Relaxed structures from a DFT study of Mg on La's site in La2O3 (Ia-3)

They can include metastable forms and reference structures, such as a clean host or a free molecule. Learned potentials proposed many of the starting structures, and made any amorphous part.

A periodic cell (La63MgO96, charge -1), relaxed in r2SCAN:
160
Lattice="-11.3787 -11.3787 0 -11.3787 0 -11.3787 0 -11.3787 -11.3787" pbc="T T T"
O -13.055 -12.909 -21.556
O -15.927 -15.494 -21.291
O -18.536 -18.231 -21.157
La -13.831 -11.384 -19.967
La -14.554 -17.065 -19.92
La -17.062 -14.218 -19.577
La -11.377 -8.557 -19.603
O -18.53 -15.901 -18.638
O -15.602 -12.538 -18.646
O -9.909 -10.211 -18.62
O -18.226 -21.164 -18.519
O -15.911 -18.648 -18.524
O -12.515 -12.951 -18.516
O -21.156 -18.516 -18.208
O -15.478 -15.602 -18.228
O -12.941 -9.902 -18.205
La -14.224 -19.588 -17.065
La -17.066 -17.064 -17.06
La -11.389 -17.058 -17.078
La -19.921 -14.545 -17.055
La -14.222 -13.881 -17.077
La -11.379 -11.369 -17.059
La -5.687 -11.379 -17.063
La -8.529 -8.858 -17.058
O -15.464 -21.304 -15.894
O -18.638 -18.531 -15.897
O -12.97 -15.606 -15.904
O -9.795 -12.842 -15.892
O -15.484 -9.914 -15.904
O -12.546 -18.664 -15.596
O -18.233 -15.48 -15.6
O -15.918 -12.959 -15.6
O -10.213 -9.787 -15.586
O -12.533 -7.268 -15.602
O -15.602 -18.235 -15.477
O -21.3 -15.89 -15.462
O -9.927 -15.914 -15.482
O -12.849 -12.536 -15.473
O -7.145 -10.225 -15.472
La -11.385 -14.224 -14.553
La -17.05 -19.927 -14.539
La -19.587 -17.066 -14.217
La -13.889 -17.082 -14.217
La -14.564 -11.381 -14.219
La -8.866 -11.376 -14.216
La -3.13 -11.397 -14.186
La -13.901 -5.688 -14.225
La -17.094 -14.218 -13.881
La -5.697 -14.23 -13.898
La -11.385 -8.531 -13.888
La -11.403 -19.967 -13.839
O -9.925 -18.254 -12.955
O -15.612 -15.907 -12.965
O -18.565 -12.517 -12.966
O -7.161 -12.54 -12.958
O -12.847 -10.223 -12.96
O -9.917 -6.856 -12.963
O -12.748 -21.734 -12.875
O -12.538 -15.491 -12.84
O -10.228 -12.964 -12.834
O -21.738 -12.828 -12.812
O -15.916 -9.796 -12.84
O -4.492 -9.818 -12.842
O -6.847 -7.28 -12.834
O -12.543 -4.119 -12.848
O -4.13 -12.856 -12.552
O -12.96 -18.558 -12.531
O -18.677 -15.59 -12.54
O -7.29 -15.61 -12.533
O -15.498 -12.844 -12.529
O -9.801 -9.916 -12.527
O -12.974 -7.159 -12.539
La -8.565 -19.614 -11.362
La -11.38 -17.075 -11.373
La -5.702 -17.075 -11.378
La -14.229 -14.559 -11.379
La -8.537 -13.892 -11.375
La -20.01 -13.803 -11.395
La -17.081 -11.378 -11.371
La -11.383 -11.377 -11.374
La -5.678 -11.384 -11.378
La -14.232 -8.865 -11.379
La -8.54 -8.198 -11.371
La -11.394 -5.685 -11.379
La -5.695 -5.685 -11.376
La -14.22 -3.159 -11.371
La -2.765 -8.94 -11.344
O -9.799 -15.601 -10.216
O -12.969 -12.842 -10.222
O -18.64 -9.91 -10.209
O -7.271 -9.913 -10.226
O -15.49 -7.158 -10.222
O -4.094 -7.16 -10.215
O -9.814 -4.194 -10.246
O -10.213 -18.627 -9.906
O -15.913 -15.477 -9.916
O -18.266 -12.957 -9.923
O -6.851 -12.961 -9.911
O -12.541 -9.79 -9.914
O -1.125 -9.789 -9.894
O -10.227 -7.264 -9.912
O -9.953 -1.069 -9.863
O -12.845 -15.906 -9.796
O -9.918 -12.534 -9.788
O -15.606 -10.224 -9.793
O -4.225 -10.23 -9.793
O -7.158 -6.84 -9.793
O -12.847 -4.549 -9.805
La -11.381 -14.224 -8.864
La -17.072 -8.534 -8.853
La -5.679 -8.531 -8.875
La -11.395 -2.754 -8.938
La -19.638 -11.372 -8.561
La -8.862 -17.066 -8.521
La -13.895 -11.378 -8.535
La -8.198 -11.373 -8.534
La -8.885 -5.657 -8.545
La -3.175 -5.69 -8.533
La -11.379 -8.53 -8.202
La -5.707 -2.829 -8.212
O -15.61 -12.531 -7.277
O -9.916 -10.218 -7.273
O -12.845 -6.854 -7.274
O -1.462 -6.84 -7.273
O -7.162 -4.519 -7.282
O -12.538 -12.958 -7.161
O -6.851 -9.788 -7.154
O -4.529 -7.274 -7.155
O -10.224 -4.089 -7.165
O -10.224 -15.472 -7.146
O -12.961 -9.917 -6.852
O -9.799 -7.142 -6.852
O -4.122 -4.223 -6.852
O -7.288 -1.457 -6.854
O -7.28 -12.835 -6.844
La -14.227 -13.896 -5.695
La -11.38 -11.38 -5.692
La -5.688 -11.372 -5.692
La -8.538 -8.86 -5.687
La -2.836 -8.201 -5.692
La -5.699 -5.687 -5.695
La 0 -5.681 -5.683
La -8.549 -3.168 -5.696
O -9.8 -12.833 -4.507
O -7.283 -7.149 -4.528
O -1.597 -4.221 -4.527
O -10.231 -9.786 -4.214
O -6.862 -4.111 -4.231
O -4.527 -1.598 -4.227
O -12.845 -12.541 -4.133
O -7.164 -10.203 -4.099
O -4.232 -6.844 -4.115
La -5.691 -8.529 -3.176
La -11.395 -14.185 -3.136
La -8.917 -11.35 -2.807
La -8.217 -5.697 -2.837
O -4.251 -4.549 -1.602
O -6.868 -7.29 -1.46
O -9.86 -9.95 -1.068
Mg -11.244 -11.291 -0.255

A periodic cell (La31MgO48, charge -1), relaxed in r2SCAN with forces of up to 0.13 eV/Å left:
80
Lattice="0 0 -11.3787 0 11.3787 0 11.3787 0 0" pbc="T T T"
La 2.795 3.132 -11.364
Mg 0.135 11.303 -11.306
O 9.868 9.927 -10.323
O 4.12 1.463 -10.217
O 7.285 4.211 -10.223
O 1.581 7.176 -10.228
O 10.315 1.514 -9.96
O 1.153 4.131 -9.907
O 6.847 7.28 -9.929
O 4.483 9.789 -9.923
O 1.417 10.338 -9.881
O 7.173 1.132 -9.809
O 4.222 4.52 -9.783
O 9.916 6.873 -9.801
La 5.704 2.836 -8.881
La 0.013 8.599 -8.942
La 3.13 0.008 -8.575
La 8.204 5.688 -8.554
La 8.939 11.349 -8.633
La 2.502 5.7 -8.531
La 0 2.802 -8.244
La 5.672 8.54 -8.216
O 9.915 4.512 -7.297
O 4.214 6.852 -7.271
O 7.147 10.212 -7.308
O 1.457 1.152 -7.25
O 4.513 1.589 -7.157
O 6.85 4.1 -7.16
O 1.149 7.285 -7.159
O 10.228 9.791 -7.188
O 9.79 1.448 -6.884
O 7.258 7.143 -6.865
O 4.067 9.918 -6.868
O 1.584 4.224 -6.85
La 2.831 2.5 -5.672
La 8.539 3.16 -5.699
La 5.675 5.681 -5.696
La 11.362 5.684 -5.692
La 2.818 8.205 -5.683
La 8.518 8.864 -5.722
La 5.67 11.367 -5.701
La 11.361 11.374 -5.689
O 7.259 1.451 -4.545
O 4.088 4.22 -4.524
O 9.766 7.146 -4.533
O 1.559 9.915 -4.498
O 6.824 9.762 -4.253
O 1.135 1.573 -4.201
O 10.207 4.089 -4.226
O 4.503 7.258 -4.229
O 4.2 1.148 -4.091
O 7.14 4.514 -4.116
O 1.438 6.854 -4.09
O 9.89 10.204 -4.143
La 5.676 2.824 -3.173
La 11.348 8.561 -3.142
La 2.416 0.015 -2.763
La 3.15 5.677 -2.83
La 8.857 5.665 -2.848
La 8.205 11.372 -2.84
La 11.338 2.769 -2.45
La 5.658 8.522 -2.518
O 9.848 1.158 -1.641
O 1.451 4.502 -1.566
O 7.134 6.841 -1.602
O 4.181 10.219 -1.589
O 6.823 1.56 -1.464
O 4.499 4.081 -1.458
O 10.201 7.246 -1.472
O 1.035 9.86 -1.414
O 4.076 7.151 -1.161
O 7.233 9.9 -1.171
O 9.788 4.212 -1.136
O 1.486 1.407 -1.034
La 8.604 2.421 -0.005
La 5.681 5.675 -0.004
La 11.37 5.687 -0.005
La 8.554 8.236 -0.016
La 2.766 8.926 -0.026
La 5.678 11.369 -0.004

A periodic cell (La63MgO96, charge -1), relaxed in r2SCAN:
160
Lattice="-11.3787 -11.3787 0 -11.3787 0 -11.3787 0 -11.3787 -11.3787" pbc="T T T"
O -12.869 -12.819 -21.699
O -15.893 -15.464 -21.299
O -18.526 -18.221 -21.161
La -13.801 -11.397 -20.008
La -14.542 -17.048 -19.919
La -17.059 -14.211 -19.582
La -11.368 -8.563 -19.631
O -15.587 -12.533 -18.669
O -18.529 -15.894 -18.638
O -12.513 -12.959 -18.558
O -9.909 -10.211 -18.635
O -18.226 -21.159 -18.532
O -15.9 -18.636 -18.528
O -12.951 -9.915 -18.261
O -21.164 -18.521 -18.224
O -15.476 -15.596 -18.229
La -14.216 -19.577 -17.057
La -17.063 -17.057 -17.062
La -11.377 -17.062 -17.067
La -14.217 -13.874 -17.092
La -11.378 -11.368 -17.078
La -8.532 -8.854 -17.071
La -19.92 -14.536 -17.047
O -15.485 -21.292 -15.915
O -18.647 -18.522 -15.904
O -12.963 -15.596 -15.913
O -9.796 -12.838 -15.909
O -15.478 -9.916 -15.909
O -12.537 -18.651 -15.594
O -18.231 -15.473 -15.6
O -15.908 -12.962 -15.608
O -10.22 -9.791 -15.601
O -12.533 -7.279 -15.609
O -15.6 -18.223 -15.477
O -21.302 -15.892 -15.465
O -9.917 -15.906 -15.479
O -12.842 -12.527 -15.493
O -7.153 -10.217 -15.483
La -11.381 -14.218 -14.56
La -17.058 -19.916 -14.548
La -19.585 -17.056 -14.216
La -13.879 -17.077 -14.22
La -14.556 -11.378 -14.226
La -8.865 -11.376 -14.225
La -3.154 -11.377 -14.207
La -13.895 -5.69 -14.226
La -17.082 -14.216 -13.884
La -5.689 -14.227 -13.897
La -11.376 -8.532 -13.89
La -11.403 -19.975 -13.821
O -12.891 -21.588 -13.012
O -15.604 -15.904 -12.968
O -18.553 -12.519 -12.96
O -7.159 -12.537 -12.966
O -12.839 -10.222 -12.964
O -9.915 -6.848 -12.957
O -9.907 -18.243 -12.942
O -12.533 -15.476 -12.844
O -10.223 -12.96 -12.841
O -21.701 -12.889 -12.782
O -15.902 -9.796 -12.84
O -4.537 -9.802 -12.841
O -6.85 -7.27 -12.841
O -12.539 -4.129 -12.845
O -12.958 -18.527 -12.514
O -18.661 -15.588 -12.54
O -7.279 -15.608 -12.535
O -15.488 -12.839 -12.536
O -4.125 -12.846 -12.541
O -9.788 -9.912 -12.533
O -12.958 -7.158 -12.535
La -8.572 -19.62 -11.364
La -17.061 -17.07 -11.382
La -11.37 -17.065 -11.38
La -5.687 -17.063 -11.378
La -14.222 -14.552 -11.382
La -8.531 -13.887 -11.377
La -19.972 -13.825 -11.401
La -17.07 -11.374 -11.373
La -11.375 -11.374 -11.377
La -5.682 -11.375 -11.386
La -14.22 -8.864 -11.378
La -2.759 -8.943 -11.38
La -8.527 -8.196 -11.374
La -11.38 -5.684 -11.375
La -14.183 -3.128 -11.392
Mg -22.611 -11.446 -11.303
O -9.791 -15.589 -10.214
O -12.965 -12.834 -10.222
O -18.625 -9.906 -10.214
O -7.265 -9.909 -10.219
O -4.089 -7.164 -10.224
O -15.473 -7.144 -10.221
O -9.789 -4.201 -10.233
O -1.044 -9.865 -9.962
O -10.211 -18.621 -9.907
O -15.908 -15.48 -9.922
O -18.25 -12.952 -9.919
O -6.853 -12.957 -9.913
O -12.529 -9.787 -9.913
O -10.218 -7.267 -9.911
O -9.947 -1.034 -9.879
O -12.84 -15.898 -9.797
O -9.915 -12.526 -9.791
O -15.596 -10.216 -9.794
O -4.193 -10.24 -9.805
O -7.144 -6.846 -9.79
O -12.832 -4.503 -9.8
La -11.378 -14.217 -8.864
La -17.064 -8.524 -8.859
La -5.658 -8.54 -8.881
La -11.352 -2.771 -8.94
La -19.616 -11.36 -8.567
La -8.859 -17.061 -8.527
La -13.889 -11.372 -8.529
La -8.196 -11.37 -8.53
La -8.869 -5.673 -8.536
La -3.17 -5.697 -8.545
La -11.371 -8.53 -8.193
La -5.701 -2.84 -8.215
O -15.61 -12.535 -7.286
O -9.912 -10.222 -7.261
O -1.456 -6.854 -7.287
O -12.835 -6.843 -7.277
O -7.153 -4.527 -7.277
O -12.535 -12.955 -7.156
O -6.842 -9.786 -7.151
O -4.523 -7.279 -7.158
O -10.211 -4.091 -7.166
O -10.22 -15.468 -7.143
O -4.111 -4.229 -6.858
O -7.288 -1.458 -6.864
O -7.276 -12.832 -6.844
O -12.956 -9.91 -6.844
O -9.788 -7.149 -6.844
La -11.38 -17.062 -5.688
La -14.227 -13.896 -5.692
La -17.072 -11.377 -5.694
La -11.38 -11.378 -5.673
La -5.685 -11.373 -5.692
La -8.535 -8.875 -5.667
La -2.833 -8.212 -5.707
La -5.689 -5.694 -5.694
La -8.537 -3.172 -5.694
O -9.807 -12.834 -4.49
O -7.274 -7.156 -4.526
O -1.595 -4.226 -4.528
O -10.229 -9.794 -4.198
O -6.853 -4.116 -4.228
O -4.545 -1.601 -4.243
O -12.852 -12.544 -4.126
O -7.165 -10.218 -4.087
O -4.225 -6.855 -4.115
La -5.694 -8.54 -3.171
La -11.395 -14.184 -3.127
La -8.948 -11.351 -2.755
La -8.211 -5.704 -2.837
O -4.227 -4.532 -1.595
O -6.856 -7.287 -1.455
O -9.883 -9.969 -1.024

A periodic cell (La31MgO48, charge +2, net moment 1 μB), relaxed in HSE06 with forces of up to 0.14 eV/Å left:
80
Lattice="0 0 -11.3787 0 11.3787 0 11.3787 0 0" pbc="T T T"
La 2.836 3.18 -11.37
La 8.515 8.214 -11.374
La 3.062 8.708 -11.348
O 1.08 10.452 -10.718
O 4.127 1.455 -10.201
O 7.286 4.203 -10.216
O 1.578 7.264 -10.197
O 10.314 1.567 -10.022
O 9.652 9.744 -10.041
O 1.181 4.153 -9.926
O 6.816 7.255 -9.924
O 4.449 9.764 -9.874
O 7.17 1.148 -9.827
O 4.241 4.535 -9.801
O 9.921 6.789 -9.769
La 5.719 2.858 -8.888
La 11.239 8.435 -8.876
La 8.912 11.352 -8.583
La 2.524 5.699 -8.528
La 8.186 5.664 -8.523
La 3.293 0.084 -8.448
La 0.018 2.82 -8.246
La 5.718 8.51 -8.168
O 1.487 1.077 -7.326
O 9.926 4.496 -7.299
O 7.174 10.219 -7.26
O 4.539 1.542 -7.173
O 6.85 4.088 -7.155
O 4.217 6.871 -7.244
O 1.149 7.27 -7.155
O 10.288 9.789 -7.135
O 9.861 1.452 -6.86
O 1.604 4.199 -6.875
O 7.283 7.152 -6.842
O 4.109 9.935 -6.817
La 0.005 0.001 -5.679
La 2.861 2.528 -5.7
La 8.552 3.152 -5.709
La 0.015 5.652 -5.73
La 5.699 5.679 -5.693
La 2.842 8.2 -5.657
La 8.545 8.888 -5.713
La 5.745 11.357 -5.661
O 7.3 1.442 -4.508
O 4.117 4.202 -4.545
O 9.838 7.171 -4.531
O 10.209 4.113 -4.254
O 1.595 9.919 -4.291
O 1.211 1.614 -4.242
O 4.516 7.254 -4.225
O 6.87 9.785 -4.223
O 4.222 1.156 -4.074
O 7.166 4.519 -4.112
O 1.452 6.83 -4.117
O 9.922 10.197 -4.114
La 11.291 8.444 -3.262
La 5.724 2.845 -3.177
La 3.187 5.642 -2.869
La 8.853 5.676 -2.865
La 2.558 0.134 -2.843
La 8.239 11.37 -2.815
La 11.374 2.886 -2.546
La 5.71 8.522 -2.549
O 9.945 1.186 -1.575
O 1.466 4.537 -1.588
O 7.15 6.842 -1.625
O 4.121 10.158 -1.555
O 6.853 1.563 -1.454
O 4.525 4.074 -1.478
O 10.265 7.316 -1.462
O 9.794 4.25 -1.184
O 4.137 7.113 -1.157
O 7.231 9.909 -1.164
O 1.487 1.487 -1.12
O 0.923 10.098 -0.599
Mg 11.257 0.693 -0.167
La 5.711 0.021 -0.011
La 8.541 2.506 -0.009
La 5.734 5.634 -0.018
La 0.002 5.679 -0.024

A periodic cell (La31MgO48, charge +1), relaxed in HSE06 with forces of up to 0.29 eV/Å left:
80
Lattice="0 0 -11.3787 0 11.3787 0 11.3787 0 0" pbc="T T T"
La 8.597 2.464 -11.374
La 2.832 3.18 -11.371
La 2.971 8.792 -11.37
O 1.158 10.367 -10.606
O 4.144 1.466 -10.214
O 7.296 4.203 -10.222
O 1.587 7.213 -10.21
O 10.352 1.508 -10.008
O 9.546 9.735 -10.021
O 1.176 4.135 -9.914
O 6.813 7.247 -9.918
O 4.465 9.786 -9.882
O 7.181 1.154 -9.816
O 4.237 4.534 -9.794
O 9.936 6.815 -9.783
La 11.276 8.536 -8.979
La 5.724 2.86 -8.891
La 8.902 11.357 -8.563
La 3.265 0.079 -8.506
La 2.506 5.713 -8.53
La 8.2 5.671 -8.536
La 0.019 2.804 -8.241
La 5.701 8.52 -8.177
O 1.489 1.081 -7.313
O 9.923 4.493 -7.304
O 4.52 1.536 -7.185
O 6.853 4.096 -7.159
O 4.215 6.872 -7.249
O 1.146 7.295 -7.172
O 7.159 10.218 -7.247
O 10.296 9.797 -7.148
O 1.593 4.204 -6.86
O 9.868 1.454 -6.834
O 7.284 7.152 -6.849
O 4.079 9.939 -6.841
La 2.851 2.512 -5.686
La 8.552 3.156 -5.708
La 0.002 5.677 -5.736
La 5.693 5.683 -5.693
La 2.824 8.207 -5.67
La 8.548 8.881 -5.712
La 0.019 11.363 -5.672
La 5.714 11.352 -5.659
O 7.29 1.438 -4.514
O 4.118 4.199 -4.545
O 9.839 7.183 -4.508
O 10.207 4.115 -4.252
O 1.592 9.907 -4.282
O 1.195 1.595 -4.228
O 4.504 7.261 -4.238
O 6.868 9.782 -4.231
O 4.208 1.154 -4.06
O 7.162 4.513 -4.117
O 1.439 6.846 -4.111
O 9.929 10.187 -4.111
La 5.719 2.838 -3.174
La 11.295 8.46 -3.202
La 3.18 5.654 -2.866
La 8.86 5.669 -2.855
La 2.527 0.115 -2.777
La 8.246 11.362 -2.815
La 11.372 2.863 -2.517
La 5.696 8.518 -2.545
O 9.981 1.13 -1.554
O 1.467 4.542 -1.583
O 7.133 6.828 -1.623
O 4.176 10.187 -1.571
O 6.884 1.559 -1.456
O 4.522 4.078 -1.476
O 10.234 7.264 -1.467
O 9.798 4.221 -1.174
O 4.11 7.127 -1.181
O 7.241 9.903 -1.177
O 1.509 1.523 -1.127
O 0.974 10.035 -0.685
Mg 11.361 0.509 -0.143
La 5.725 0.009 -0.008
La 5.71 5.649 -0.016
La 0.004 5.673 -0.009
La 8.502 8.196 0

A periodic cell (La31MgO48, net moment 1 μB), relaxed in HSE06:
80
Lattice="0 0 -11.3787 0 11.3787 0 11.3787 0 0" pbc="T T T"
La 8.619 2.439 -11.371
La 2.825 3.175 -11.365
La 8.512 8.196 -11.376
O 4.143 1.467 -10.219
O 7.293 4.208 -10.223
O 1.58 7.212 -10.219
O 1.294 10.436 -10.191
O 9.6 9.765 -10.078
O 10.349 1.499 -9.987
O 1.169 4.141 -9.907
O 6.818 7.254 -9.915
O 4.468 9.796 -9.904
O 7.18 1.149 -9.813
O 4.233 4.534 -9.786
O 9.925 6.82 -9.795
La 11.305 8.566 -8.968
La 5.72 2.852 -8.887
La 3.202 0.057 -8.552
La 8.914 11.355 -8.575
La 2.5 5.715 -8.526
La 8.198 5.676 -8.54
La 0.013 2.804 -8.235
La 5.687 8.529 -8.188
O 1.483 1.119 -7.279
O 9.92 4.511 -7.288
O 4.219 6.865 -7.256
O 7.149 10.211 -7.26
O 4.518 1.555 -7.18
O 6.852 4.096 -7.153
O 1.148 7.293 -7.158
O 10.272 9.799 -7.15
O 4.076 9.932 -6.862
O 9.843 1.465 -6.846
O 1.592 4.222 -6.847
O 7.276 7.149 -6.849
La 2.851 2.509 -5.684
La 8.553 3.166 -5.697
La 5.69 5.684 -5.692
La 11.376 5.689 -5.701
La 2.822 8.213 -5.672
La 8.543 8.875 -5.703
La 0.006 11.372 -5.678
La 5.701 11.361 -5.676
O 7.286 1.447 -4.521
O 4.116 4.212 -4.534
O 9.816 7.175 -4.501
O 1.582 9.918 -4.397
O 1.179 1.588 -4.213
O 10.213 4.108 -4.23
O 4.514 7.264 -4.236
O 6.858 9.779 -4.232
O 4.217 1.16 -4.083
O 7.157 4.519 -4.114
O 1.447 6.862 -4.09
O 9.922 10.201 -4.117
La 5.711 2.832 -3.175
La 11.337 8.535 -3.14
La 2.481 0.061 -2.775
La 3.175 5.671 -2.85
La 8.869 5.67 -2.845
La 8.244 11.363 -2.817
La 11.37 2.823 -2.481
La 5.687 8.522 -2.531
O 1.467 4.525 -1.575
O 7.126 6.826 -1.615
O 4.199 10.21 -1.581
O 9.981 1.098 -1.54
O 6.885 1.555 -1.462
O 4.522 4.083 -1.467
O 10.217 7.252 -1.461
O 9.809 4.207 -1.158
O 4.092 7.148 -1.174
O 1.03 9.93 -1.227
O 7.244 9.902 -1.175
O 1.524 1.489 -1.094
Mg 0.081 0.317 -0.116
La 5.713 0.001 -0.009
La 0.002 5.686 -0.003
La 5.698 5.663 -0.008
La 2.881 8.866 -0.021

A periodic cell (La31MgO48, charge -1), relaxed in HSE06:
80
Lattice="0 0 -11.3787 0 11.3787 0 11.3787 0 0" pbc="T T T"
La 5.702 0.004 -11.373
La 2.823 3.162 -11.354
La 0.004 5.701 -11.376
Mg 0.197 0.207 -11.178
O 4.143 1.479 -10.206
O 7.293 4.224 -10.215
O 1.58 7.2 -10.219
O 9.746 9.864 -10.179
O 10.396 1.487 -9.976
O 1.172 4.143 -9.9
O 6.849 7.278 -9.918
O 4.511 9.822 -9.902
O 1.4 10.398 -9.896
O 7.2 1.162 -9.797
O 4.233 4.535 -9.783
O 9.928 6.854 -9.801
La 5.718 2.852 -8.874
La -0.001 8.62 -8.943
La 3.161 0.024 -8.556
La 8.933 11.36 -8.583
La 2.504 5.719 -8.527
La 8.209 5.697 -8.544
La 0.024 2.823 -8.216
La 5.687 8.55 -8.203
O 9.924 4.522 -7.284
O 4.23 6.861 -7.263
O 7.16 10.22 -7.279
O 1.479 1.173 -7.236
O 1.163 7.294 -7.156
O 10.246 9.808 -7.152
O 4.534 1.596 -7.146
O 6.859 4.116 -7.149
O 9.822 1.478 -6.867
O 7.27 7.158 -6.855
O 4.095 9.925 -6.858
O 1.595 4.233 -6.844
La 0.003 0.005 -5.677
La 5.688 0.001 -5.683
La 2.852 2.505 -5.66
La 8.548 3.177 -5.692
La 0 5.696 -5.692
La 5.695 5.695 -5.684
La 2.833 8.211 -5.683
La 8.537 8.877 -5.696
O 7.279 1.462 -4.529
O 4.116 4.23 -4.518
O 9.781 7.142 -4.537
O 1.578 9.929 -4.525
O 1.161 1.581 -4.178
O 10.22 4.098 -4.219
O 4.523 7.271 -4.222
O 6.842 9.781 -4.236
O 4.223 1.163 -4.085
O 7.157 4.523 -4.107
O 1.462 6.849 -4.101
O 9.911 10.219 -4.124
La 5.696 2.833 -3.169
La 0.001 8.556 -3.153
La 2.437 0 -2.76
La 8.227 0.001 -2.821
La 3.177 5.687 -2.829
La 8.878 5.681 -2.842
La 5.683 8.537 -2.502
La 11.36 2.795 -2.445
O 9.867 1.196 -1.626
O 1.477 4.511 -1.557
O 7.143 6.841 -1.598
O 4.228 10.246 -1.571
O 6.855 1.579 -1.451
O 4.521 4.094 -1.454
O 10.219 7.254 -1.468
O 1.201 9.745 -1.519
O 4.1 7.161 -1.159
O 7.254 9.911 -1.16
O 9.807 4.225 -1.133
O 1.485 1.402 -0.982
La 8.617 2.438 0.001
La 5.695 5.688 0
La 8.557 8.227 0.001
La 2.794 8.933 -0.021

A periodic cell (La31MgO48, charge +3), relaxed in HSE06 with forces of up to 0.33 eV/Å left:
80
Lattice="0 0 -11.3787 0 11.3787 0 11.3787 0 0" pbc="T T T"
La 5.703 0.01 -11.368
La 2.843 3.162 -11.353
La 5.713 5.646 -11.364
O 0.358 10.17 -10.838
O 10.341 9.918 -10.581
O 4.149 1.455 -10.177
O 7.287 4.217 -10.208
O 1.616 7.225 -10.146
O 10.32 1.534 -10.023
O 1.189 4.144 -9.91
O 6.85 7.287 -9.923
O 4.344 9.76 -9.875
O 7.21 1.124 -9.797
O 4.257 4.522 -9.78
O 9.915 6.88 -9.753
La 5.746 2.855 -8.869
La 11.369 8.311 -8.782
La 8.962 0.059 -8.538
La 2.574 5.663 -8.499
La 8.193 5.675 -8.508
La 3.307 0.101 -8.408
La 0.035 2.843 -8.243
La 5.693 8.521 -8.17
O 1.477 1.081 -7.311
O 9.94 4.513 -7.283
O 10.267 9.795 -7.268
O 7.2 10.245 -7.291
O 4.228 6.875 -7.219
O 4.553 1.554 -7.147
O 6.863 4.106 -7.14
O 1.169 7.251 -7.116
O 9.801 1.434 -6.903
O 1.607 4.192 -6.857
O 7.269 7.162 -6.847
O 4.131 9.942 -6.793
La 2.869 2.533 -5.67
La 8.537 3.165 -5.691
La 0.024 5.638 -5.673
La 5.702 5.686 -5.668
La 8.54 8.881 -5.724
La 0.027 11.368 -5.665
La 2.867 8.21 -5.612
La 5.757 11.37 -5.638
O 7.305 1.45 -4.489
O 4.112 4.211 -4.514
O 9.841 7.178 -4.518
O 1.578 9.927 -4.316
O 1.188 1.594 -4.243
O 10.205 4.108 -4.236
O 4.528 7.266 -4.189
O 6.881 9.78 -4.21
O 9.926 10.194 -4.154
O 4.211 1.157 -4.052
O 7.159 4.512 -4.103
O 1.455 6.857 -4.075
La 5.717 2.838 -3.151
La 11.287 8.473 -3.198
La 8.863 5.659 -2.863
La 2.535 0.122 -2.821
La 3.183 5.655 -2.841
La 8.252 11.376 -2.812
La 0 2.89 -2.536
La 5.705 8.534 -2.527
O 9.933 1.222 -1.606
O 1.473 4.534 -1.557
O 7.179 6.866 -1.569
O 4.146 10.167 -1.559
O 10.203 7.225 -1.477
O 6.846 1.54 -1.432
O 4.526 4.093 -1.447
O 9.813 4.238 -1.162
O 1.491 1.463 -1.095
O 4.115 7.15 -1.128
O 7.28 9.9 -1.102
O 0.701 9.88 -0.84
Mg 11.242 0.654 -0.239
La 8.501 8.127 -0.081
La 8.546 2.508 -0.009
La 0.008 5.651 -0.023
La 2.975 8.74 -0.018

A periodic cell (La31MgO48, charge +3), relaxed in DD-RSH-CAM with forces of up to 0.16 eV/Å left:
80
Lattice="0 0 -11.3787 0 11.3787 0 11.3787 0 0" pbc="T T T"
La 5.705 0.012 -11.371
La 2.845 3.165 -11.359
La 5.708 5.643 -11.363
O 0.291 10.182 -10.721
O 10.297 9.907 -10.519
O 4.158 1.456 -10.175
O 7.286 4.215 -10.209
O 1.61 7.235 -10.138
O 10.324 1.53 -10.036
O 1.194 4.145 -9.916
O 6.853 7.282 -9.931
O 4.342 9.758 -9.872
O 7.216 1.124 -9.808
O 4.257 4.517 -9.785
O 9.908 6.867 -9.765
La 5.752 2.854 -8.881
La 11.347 8.292 -8.775
La 8.971 0.058 -8.54
La 2.571 5.663 -8.508
La 8.186 5.674 -8.511
La 3.324 0.106 -8.4
La 0.038 2.841 -8.249
La 5.699 8.518 -8.166
O 1.486 1.089 -7.315
O 9.945 4.509 -7.29
O 10.263 9.796 -7.263
O 7.204 10.242 -7.287
O 4.227 6.878 -7.219
O 4.556 1.555 -7.145
O 6.867 4.108 -7.146
O 1.168 7.24 -7.123
O 9.813 1.432 -6.914
O 1.608 4.189 -6.869
O 7.267 7.165 -6.851
O 4.142 9.94 -6.794
La 2.87 2.534 -5.674
La 8.54 3.166 -5.7
La 0.028 5.628 -5.681
La 5.705 5.685 -5.671
La 8.537 8.891 -5.727
La 0.033 11.37 -5.671
La 2.869 8.201 -5.62
La 5.767 11.368 -5.64
O 7.31 1.448 -4.486
O 4.114 4.213 -4.516
O 9.843 7.173 -4.527
O 1.196 1.594 -4.251
O 1.575 9.928 -4.311
O 10.205 4.105 -4.244
O 4.524 7.264 -4.193
O 6.882 9.784 -4.21
O 9.927 10.192 -4.162
O 4.213 1.162 -4.057
O 7.162 4.507 -4.11
O 1.456 6.854 -4.088
La 5.72 2.842 -3.16
La 11.276 8.456 -3.228
La 8.869 5.65 -2.871
La 2.543 0.13 -2.835
La 3.19 5.657 -2.842
La 8.249 11.37 -2.811
La 11.377 2.884 -2.534
La 5.697 8.54 -2.529
O 9.94 1.218 -1.599
O 1.473 4.532 -1.562
O 7.18 6.868 -1.573
O 4.135 10.166 -1.557
O 4.526 4.097 -1.454
O 10.207 7.227 -1.487
O 6.852 1.536 -1.436
O 9.82 4.241 -1.169
O 1.487 1.47 -1.108
O 4.112 7.161 -1.126
O 7.276 9.894 -1.108
O 0.668 9.947 -0.688
Mg 11.257 0.655 -0.248
La 8.5 8.12 -0.089
La 8.554 2.5 -0.013
La 0.015 5.654 -0.028
La 2.977 8.752 -0.005
